Computed values

[hybrid DFT (HSE06)] Bi2 Cs2 K2 Zn1 [R-3m]: calculated smallest direct gap = 1.154 eV
[vdW-DF2] Bi1 La1 O6 Pb1 Zr1 [R3]: calculated smallest direct gap = 2.508 eV
[HSE06+D3] ordered Ga0.75Al0.25Se0.75S0.25 [P3m1], +1.5% equibiaxial strain in (0001): calculated smallest direct gap = 1.880 eV, energy relative to the unstrained cell = 4.066 meV/atom, mean in-plane stress, positive in tension = 1.815 GPa
[hybrid DFT (HSE06)] titanium orthosilicate [I4_1/a]: calculated smallest direct gap = 4.215 eV
[LC-ωPBE] Sn3PtS7Te [R3m]: calculated smallest direct gap = 5.525 eV
[optB88-vdW] F2 Na4 Sr1 Te2 [P4/mmm]: calculated smallest direct gap = 0.540 eV
[hybrid DFT (HSE06)] LiNbO3-type MgTiO3 [R3c], +2.25% uniaxial strain along [1-100], other dimensions held: calculated smallest direct gap = 5.334 eV, hole mass (harmonic mean over directions) = 2.048 m_e, energy relative to the unstrained cell = 5.197 meV/atom, uniaxial stress, positive in tension = 7.133 GPa; vs measured: unstrained MgTiO3 (R-3): band gap 3.7 eV (298 K)
[hybrid DFT (HSE06)] Bi1 Cd2 P1 Se6 [Cmc2_1]: calculated smallest direct gap = 1.512 eV
[B3PW91] ordered InP0.25As0.25Sb0.5 [Amm2], at p = 1 GPa (remark: doubtful: the run may have ended in a false, metastable or unconverged electronic or spin state): calculated smallest direct gap = 0.299 eV
[DD-PBE0] ordered KGeBr2I0.5Cl0.5 [Pm]: calculated smallest direct gap = 4.228 eV
[TASK] wurtz-stannite AgCd2GaS4: calculated smallest direct gap = 2.504 eV; vs measured: band gap 2.28 eV (single crystal, 297 K, optical absorption edge)
[DFT (LDA)] Bi1 Cs1 Te2 [R3m]: calculated smallest direct gap = 1.284 eV
[hybrid DFT (HSE06)] K1 Rh1 Se2 [R-3m], [0001] axis strained by +2%, remaining dimensions unchanged: calculated smallest direct gap = 1.994 eV, energy relative to the unstrained cell = 1.926 meV/atom, uniaxial stress, positive in tension = 1.453 GPa
[PBE0] Cs3Rb2CuBiSb [R3m], at 2 GPa: calculated smallest direct gap = 2.685 eV
[hybrid DFT (HSE06)] ordered MgHf0.5Zr0.5N2 [P2/m], under biaxial strain of +2% in the (001) plane, other dimensions fixed: calculated smallest direct gap = 2.132 eV, hole mass (harmonic mean over directions) = 0.471 m_e, energy relative to the unstrained cell = 13.51 meV/atom, mean in-plane stress, positive in tension = 9.179 GPa
[SOGGA11] C6 Fe1 N6 Si2 [P-3m1]: calculated smallest direct gap = 3.330 eV